- CdSnO3 (Cm): LDA calculated smallest direct gap 0.146 eV [experiment: CdSnO3 (Pnma): band gap = 3.0 eV (powder)]
- rutile ZnF2 (P4_2/mnm), -3% uniaxial strain along [001]: r²SCAN calculated smallest direct gap 4.559 eV [experiment: unstrained ZnF2 (P42/mnm): band gap = 7.0 eV]
- Y3AlN4 (Cm): HSE06@PBE calculated smallest direct gap 2.865 eV
- In2SeS, sheet, +1.2% uniaxial strain along a shortest lattice vector: PBE calculated smallest direct gap 1.577 eV